Simulation summary

Q: What does r²SCAN give for Nb2MoC3 in P63/mmc?
A: The formation energy is -0.42 eV/atom.

Q: What does r2SCAN, for the best-conducting or the mean polarisation give for PbNbS2 in P63/mmc?
A: The energy of the lowest plasmon for the best-conducting or the mean polarisation is 8.92 eV.

Q: What does r2SCAN+rVV10 give for Cu2SrBa in No. 160?
A: The net magnetic moment is 0.00 μB/atom.

Task: estimate the r2SCAN+rVV10 result for KCaIBr2 in Cmcm.
Answer: theoretical band gap 4.22 eV

Task: estimate the r2SCAN+D4 result for Mo2BTeSe4 in No. 164.
Answer: formation energy -0.50 eV/atom

Task: estimate the r2SCAN+rVV10 result for PbTeO3 in No. 11.
Answer: lowest optical vibration at Γ 37 cm⁻¹ and highest vibration at Γ, with the longitudinal shift 747 cm⁻¹

Q: What does r²SCAN give for SnBaK2S4 in No. 8?
A: The electronic permittivity is 4.33.

Task: estimate the r2SCAN+rVV10 result for GaTi2 in No. 194.
Answer: formation energy -0.46 eV/atom
As measured, it has a formation enthalpy of -117 kJ/mol (give or take 0.015, by high-temperature direct synthesis calorimetry).

Task: estimate the r2SCAN+rVV10 result for Bi3Te2S in No. 164.
Answer: density 7.83 g/cm³, energy above competing phases 52 meV/atom, cohesive energy 2.85 eV/atom and states at Fermi level 0.03 per eV per atom
When Bi3Te2S (P-3m1) is measured, the density is 8.03 g/cm³ (sulphotsumoite, from X-ray cell).

Task: estimate the HSE06 result for SrI2 in No. 62.
Answer: theoretical least direct gap 4.86 eV

Task: estimate the r²SCAN result for IrZrGe in No. 62.
Answer: spin polarisation of the current, negative for the minority spin 0.0 %, lowest plasma frequency of any direction 2.58 eV, highest plasma frequency of any direction 3.43 eV, resistivity times mean free path 18.5 10⁻¹⁶ Ω m², resistivity times mean free path, along the best axis 14.9 10⁻¹⁶ Ω m² and resistivity times mean free path, along the worst axis 24.1 10⁻¹⁶ Ω m²

Q: What does r2SCAN+rVV10, from the optical spectrum give for LuTe3 in P4/nmm?
A: The plasma energy of the free electrons is 6.02 eV.

Q: What does HSE06 give for CaRbI3 in No. 62?
A: The theoretical least direct gap is 5.11 eV.

Q: What does r2SCAN+D4 give for BiOBr2 in C2/m (remark: without LO-TO splitting)?
A: The highest zone-center phonon frequency is 486 cm-1.

Task: estimate the DD-r2SCANH with spin-orbit coupling result for Sn2LaKO6 in No. 31.
Answer: excess of the least direct gap over the band gap by DD-r2SCANH 0.04 eV

Q: What does r²SCAN give for W2CaO6 in No. 123?
A: The density is 7.25 g/cm³, the cohesive energy is 6.44 eV/atom and the states at Fermi level is 0.27 per eV per atom.